AlB2-type MgB2 (P6/mmm); vdW-DF3-opt2; speed of sound for longitudinal waves 10.8 km/s; S-wave velocity VS 6.71 km/s; Debye temperature θD 1013 K [measured: Debye temperature = 965 K (polycrystal, calorimetric)]
Ni3S2 (R32); DFT (PBE); speed of sound for longitudinal waves 5.83 km/s; S-wave velocity VS 3.07 km/s; Debye temperature θD 428 K
B2 CsI; revPBE; speed of sound for longitudinal waves 1.72 km/s; S-wave velocity VS 0.928 km/s; Debye temperature θD 75.3 K [measured: longitudinal speed of sound = 2.212 km/s (CsCl structure, polycrystal, derived from elastic constants and density, VRH average), transverse speed of sound = 1.276 km/s (CsCl type, 286 K, Hill average from single-crystal constants, ultrasonic pulse), Debye temperature = 125.6 K (from elastic constants, elastic constants at 4.2 K)]
Li2Pd3B (P4332); BLYP; speed of sound for longitudinal waves 4.42 km/s; S-wave velocity VS 1.82 km/s; Debye temperature θD 251 K [measured: Debye temperature = 221 K (cubic P4_332, calorimetric)]
NaV2O4 (C2/c); DFT (PBEsol); speed of sound for longitudinal waves 6.02 km/s; S-wave velocity VS 3.23 km/s; Debye temperature θD 421 K
zinc-blende BP (F-43m); MS2; speed of sound for longitudinal waves 11.7 km/s; S-wave velocity VS 7.70 km/s; Debye temperature θD 1107 K [measured: Debye temperature = 985 K]
wurtzite ZnO; r2SCAN meta-GGA; speed of sound for longitudinal waves 6.03 km/s; S-wave velocity VS 2.75 km/s; Debye temperature θD 404 K [measured: longitudinal speed of sound = 6.4 km/s (300 K), transverse speed of sound = 2.8 km/s (ZnO structure, polycrystal), Debye temperature = 416 K (wurtzite, extrapolated to 0 K)]
YB6 (Pm-3m); r2SCAN+D4; speed of sound for longitudinal waves 8.91 km/s; S-wave velocity VS 4.82 km/s; Debye temperature θD 685 K [measured: Debye temperature = 706 K (CaB6-type cubic, single crystal, calorimetric, low-temperature specific heat)]
L12 Cu3Au (Pm-3m); revPBE+D3; speed of sound for longitudinal waves 4.55 km/s; S-wave velocity VS 2.26 km/s; Debye temperature θD 321 K [measured: Debye temperature = 285 K (calorimetric, ordered)]
B1 NaCl; vdW-DF3-opt2; speed of sound for longitudinal waves 4.74 km/s; S-wave velocity VS 2.75 km/s; Debye temperature θD 322 K [measured: longitudinal speed of sound = 4.536 km/s (295 K, Voigt-Reuss-Hill average of measured elastic constants), transverse speed of sound = 2.63 km/s (halite, isotropic polycrystal average), Debye temperature = 280 K (calorimetric, Debye fit near T = 0.3 theta)]
CsCl-type CsBr; DFT (PBEsol); speed of sound for longitudinal waves 2.48 km/s; S-wave velocity VS 1.43 km/s; Debye temperature θD 140 K [measured: longitudinal speed of sound = 2.464 km/s (CsCl structure, polycrystal, derived from elastic constants and density, VRH average), transverse speed of sound = 1.413 km/s (CsCl type, single crystal, 286 K, Hill average of single-crystal constants, ultrasonic pulse), Debye temperature = 148.8 K (from elastic constants, elastic constants at 4.2 K)]
Cr2AlC MAX phase; PBE+D3; speed of sound for longitudinal waves 8.34 km/s; S-wave velocity VS 5.11 km/s; Debye temperature θD 759 K [measured: longitudinal speed of sound = 7550 m/s (211 MAX phase), transverse speed of sound = 4770 m/s (211 MAX phase), Debye temperature = 644 K (polycrystal, from elastic constants, ultrasonic speeds of sound)]
rock-salt YS (Fm-3m); r2SCAN+D4; speed of sound for longitudinal waves 5.92 km/s; S-wave velocity VS 3.21 km/s; Debye temperature θD 366 K [measured: longitudinal speed of sound = 5794 m/s, or 5.794 km/s (NaCl type, polycrystal), transverse speed of sound = 3.181 km/s (single crystal, isotropic average of ultrasonic single-crystal elastic constants), Debye temperature = 387 K (NaCl structure, from elastic constants, from measured elastic constants)]
phenacite-type Li2MoO4; optB88-vdW; speed of sound for longitudinal waves 4.79 km/s; S-wave velocity VS 2.39 km/s; Debye temperature θD 331 K
Fe2P-type Pd2Si; revTPSS; speed of sound for longitudinal waves 5.48 km/s; S-wave velocity VS 2.51 km/s; Debye temperature θD 341 K [measured: Debye temperature = 337 K (calorimetric, low-temperature specific heat)]
Mn2SiO4 (Pnma); vdW-DF2; speed of sound for longitudinal waves 6.20 km/s; S-wave velocity VS 2.82 km/s; Debye temperature θD 401 K [measured: longitudinal speed of sound = 6.988 km/s (olivine, single crystal, 298 K, Hill average of single-crystal constants, resonance), transverse speed of sound = 3.636 km/s (olivine, single crystal, 298 K, Hill average of single-crystal constants, resonance), Debye temperature = 535.2 K (olivine, single crystal, 298 K, from elastic constants, Hill average of single-crystal constants, resonance)]
Cu (Fm-3m); BEEF-vdW; speed of sound for longitudinal waves 4.62 km/s; S-wave velocity VS 2.30 km/s; Debye temperature θD 327 K [measured: longitudinal speed of sound = 4760 m/s (fcc), transverse speed of sound = 2260 m/s (mean value), Debye temperature = 340 K (approximate value)]
clathrate-I Ba4Au3Ge20; r2SCAN+rVV10; speed of sound for longitudinal waves 4.02 km/s; S-wave velocity VS 2.14 km/s; Debye temperature θD 248 K [measured: Debye temperature = 249 K (type-I clathrate, calorimetric, heat capacity)]
β-brass (CuZn); r2SCAN+D4; speed of sound for longitudinal waves 4.77 km/s; S-wave velocity VS 2.20 km/s; Debye temperature θD 288 K [measured: Debye temperature = 299 K]
double perovskite Ba2NiWO6; BLYP; speed of sound for longitudinal waves 5.12 km/s; S-wave velocity VS 2.78 km/s; Debye temperature θD 380 K
rutile NiF2 (P42/mnm); BLYP; speed of sound for longitudinal waves 5.86 km/s; S-wave velocity VS 2.99 km/s; Debye temperature θD 430 K [measured: longitudinal speed of sound = 6.147 km/s (rutile, 300 K, isotropic Hill average from single-crystal elastic constants, ultrasonic pulse), transverse speed of sound = 3.088 km/s (rutile, 300 K, isotropic Hill average from single-crystal elastic constants, ultrasonic pulse), Debye temperature = 459 K (single crystal, from elastic constants)]
naquite (FeSi); vdW-DF-cx; speed of sound for longitudinal waves 8.16 km/s; S-wave velocity VS 4.81 km/s; Debye temperature θD 718 K [measured: Debye temperature = 680 K (single crystal, from elastic constants, from measured low-temperature elastic constants)]
hcp Tc; r2SCAN+D3; speed of sound for longitudinal waves 6.64 km/s; S-wave velocity VS 3.44 km/s; Debye temperature θD 474 K [measured: longitudinal speed of sound = 6220 m/s, or 6.22 km/s (hcp, polycrystal, 298 K), transverse speed of sound = 3270 m/s, or 3.27 km/s (hcp, polycrystal, 298 K), Debye temperature = 411 K (A3)]
B33 ZrNi (Cmcm); revPBE+D3; speed of sound for longitudinal waves 5.08 km/s; S-wave velocity VS 2.20 km/s; Debye temperature θD 286 K [measured: Debye temperature = 270 K (CrB type)]